DFT results

Li₃Sc₂V₂C (R3̄m) was studied in PBEsol, where its magnetic moment per atom equals 0.00 μ_B/atom.
Within r2SCAN+rVV10, TiNiSi-type LaPtSn (Pnma) is found to have a ΔHf of -1.15 eV per atom.
Within DD-RSH-CAM, SiPN₃ (Cc) is found to have a computed DD-RSH-CAM minimum direct gap minus fundamental gap of 0.09 eV.
Within r2SCAN, Zr₃Rh₄Ge₄ (Immm) is found to have an energy relative to competing phases of 25 meV/atom and a density of states at the Fermi energy of 0.52 per eV per atom.
Within HSE06, BaCaLu₂O₅ (Cmcm) is found to have a computed lowest direct bandgap of 4.82 eV, a density ρ of 7.51 g cm⁻³ and an energy relative to competing phases of 29 meV/atom.
As measured, CaCl2 (Pnnm) has a formation enthalpy of -795.4 kJ/mol (quoted from a thermochemical compilation). Within PBE, tetragonal calcium chloride is found to have a ΔHf of -2.45 eV per atom.
Within r2SCAN, Ga6P7H3 (R3) is found to have a magnetic moment per atom of 0.00 μ_B/atom.
Na₁₁Bi₉ (I4/m) was studied in r2SCAN, where its magnetic moment per atom equals 0.00 μ_B/atom.